Simulation summary

Task: estimate the r²SCAN0 result for ordered Zn$_{0.5}$Hg$_{0.5}$La$_2$Se$_4$ (I$\bar{4}$, #82).
Answer: calculated E$_{gap}$ 3.13 eV

Q: What does PBE+U give for BiCo$_3$Li$_2$O$_8$ (R$\bar{3}$m, #166)?
A: The largest on-site spin moment is 0.000 μ_B.

Experimentally, CsGeI3 (R3m) has a volume of 42.79 Å³/atom (293 K, diffraction).
Q: What does PBEsol give for cubic CsGeI$_3$ (Pm$\bar{3}$m, #221)?
A: The average volume per atom is 39.8 Å3/atom.

Q: What does vdW-DF-C09 give for NbCoSe$_4$ (P$\bar{6}$m2, #187)?
A: The electronic density of states near the Fermi level (within about 0.2 eV) is 0.781 states/eV per atom.

Task: estimate the PBEsol result for TaWMo2N2 (P21/m) (+3% uniaxial strain along [100]).
Answer: a 6.271 Å, cell length b 3.009 Å, length of lattice vector c 7.694 Å, theoretical density 13.37 g/cm^3, mean nearest-neighbour (NN) spacing 2.140 Å and distance from tungsten to the closest atom in its first coordination shell 2.175 Å

Task: estimate the PBEsol result for HgAs$_2$O$_6$ (P$\bar{3}$1m, #162) (+1.5% (0001) biaxial strain).
Answer: calculated min. direct gap 1.231 eV

Task: estimate the MACE-MPA-0 (machine-learned potential) result for Sr2Zr2OSe5 (Amm2).
Answer: lowest optical phonon frequency at Γ (imaginary shown as negative) -78.01 1/cm

Task: estimate the LDA result for SnSi$_2$O$_6$ (C2, #5) (under an applied pressure of 4 GPa).
Answer: longest O bond length in the first coordination shell 1.636 Å and ΔV/V$_0$ -10.17 %